HSE06 hybrid DFT run on Cd3MgNaP3 in #8 finished: computed Eg (direct) = 1.01 eV
HSE06 hybrid DFT run on AlB2O6Sc in #148 finished: computed Eg (direct) = 6.75 eV
HSE06 hybrid DFT run on C2CuN3 in #63 finished: computed Eg (direct) = 3.73 eV
HSE06 hybrid DFT run on AlKSi in #194 finished: computed Eg (direct) = 1.22 eV
HSE06 hybrid DFT run on iridarsenite (As2Ir) finished: computed Eg (direct) = 1.58 eV
HSE06 hybrid DFT run on Al2Li3Nb3O12 in #148 finished: computed Eg (direct) = 4.39 eV
HSE06 hybrid DFT run on MnVTe2 in P-3m1 finished: computed Eg (direct) = 1.64 eV
HSE06 hybrid DFT run on HNSi2Sr6 in #83 finished: computed Eg (direct) = 0.82 eV
HSE06 hybrid DFT run on SnP2S6 in C2 finished: computed Eg (direct) = 2.59 eV, computed band gap including spin-orbit coupling = 2.54 eV [measured: SnP2S6 (layered rhombohedral R3): band gap 2.3 eV (single crystal, UV-Vis-NIR transmission)]
HSE06 hybrid DFT run on Na2Se4TaTl in #121 finished: computed Eg (direct) = 2.51 eV
HSE06 hybrid DFT run on AuBiO2 in #12 finished: computed Eg (direct) = 2.36 eV
HSE06 hybrid DFT run on Ge2BrCl7 in R3m finished: computed Eg (direct) = 4.21 eV